Calculated properties

Ga2ZnS4 in Cccm by GGA-PBEsol → atomic volume 19 Å³ per atom
SnMg4SiO8 in P3m1 by GGA-PBEsol → atomic volume 11 Å³ per atom
ordered In0.25Ga0.75Sb in Pm, ε_[001] = -3%, uniaxial by GGA-PBE → atomic volume 31 Å³ per atom
La2Cu2In in P4/mbm by MACE-MPA-0 (machine-learned potential) → atomic volume 24 Å³ per atom [lab value: volume 24.39 Å³/atom (diffraction)]
rock-salt LiCl in Fm-3m, +1.6% biaxial strain parallel to (110) by GGA-PBEsol → atomic volume 17 Å³ per atom [lab value: unstrained LiCl (Fm-3m): volume 17.00 Å³/atom (diffraction)]
Ge2BiSb3Se8 in C222 by GGA-PBEsol → atomic volume 26 Å³ per atom
MoNbTaSi6 in P2, ε_[001] = +2%, uniaxial by PET-MAD-S 1.6 (machine-learned potential) → atomic volume 14 Å³ per atom
CuAlSi2O6 in C2/c by MACE-MPA-0 (machine-learned potential) → atomic volume 14 Å³ per atom
TiBaO2S in Pmm2, -0.8% biaxial strain parallel to (010) by GGA-PBE → atomic volume 18 Å³ per atom
Sn2GeSiO8 in Cmm2 by GGA-PBEsol → atomic volume 10 Å³ per atom
pyrite-type PdS2 in Pa-3 by GGA-PBEsol → atomic volume 17 Å³ per atom [lab value: PdS2 (Pbca): volume 18.99 Å³/atom (diffraction)]
Ni7PtGe7Si in Cm by r²SCAN → atomic volume 14 Å³ per atom